{"compound": "USbTe", "space_group": "#129", "observed": "saturation moment per atom 0.6433 μB (2 K, vibrating-sample magnetometry)", "method": "DFT-PBEsol", "net magnetization [μ_B/atom]": 0.8}
{"compound": "MnNi5(100)", "space_group": "#65", "system": "d_slab = 7.0 Å", "method": "DFT-PBEsol", "net magnetization [μ_B/atom]": 1.1}